Simulation summary

Q: What does SCAN0 give for Cs2SnCl4IBr (I4mm)?
A: The computed band gap is 3.64 eV.

Task: estimate the r2SCAN result for MgPbP2O8 (C2/m).
Answer: lowest optical phonon at the zone centre (negative if imaginary) 105.9 cm⁻¹, mean lattice thermal conductivity at 300 K 6.247 W/(m K) and mean lattice thermal conductivity at 300 K with a single isotope of each element 6.275 W/(m K)

Task: estimate the PBEsol result for Rb2Sb2SSe3 (P1).
Answer: static permittivity 14.9

Q: What does r2SCAN0 give for Ba4PI4Br (C2/m)?
A: The computed band gap is 3.26 eV.

Task: estimate the HSE06 result for YZrAl (P4/nmm).
Answer: density of states within about 0.2 eV of the Fermi level 0.728 states/eV per atom

Task: estimate the HSE06 result for Mg2Cd3S3Te2 (R3m) (ε_[11-20] = -0.8%, uniaxial).
Answer: mean transverse strain 0.260 %

Task: estimate the r2SCAN result for tetragonal silicon disulfide (I-42d) (ε_[001] = -4.5%, uniaxial).
Answer: mean transverse strain 2.284 %

Q: What does HSE06 give for Ca2Mg2AsS2Cl (Imm2) (lattice fixed to that of Ca2Mg2AsSe2Cl)?
A: The computed band gap is 2.30 eV.

Q: What does SevenNet-l3i5 (machine-learned potential) give for SnMg3SeTe3 (Pmm2)?
A: The lowest optical phonon at the zone centre (negative if imaginary) is 31.61 cm⁻¹.

In the lab, V2O5 (Pmmn) shows a highest zone-centre phonon of 992 cm⁻¹ (Raman spectroscopy).
Q: What does PBEsol give for shcherbinaite (vanadium(V) oxide) (remark: without LO-TO splitting)?
A: The top optical phonon is 1032 cm-1.

Task: estimate the PBEsol result for Zr2TiVAs2 (Immm).
Answer: density of states within about 0.4 eV of the Fermi level 0.535 states/eV per atom and highest zone-centre vibration of the computed cell 332.7 cm⁻¹

Task: estimate the r2SCAN-L result for copper germanium telluride (Imm2) (ε_[001] = -1.5%, uniaxial).
Answer: density of states within about 0.2 eV of the Fermi level 0.177 states/eV per atom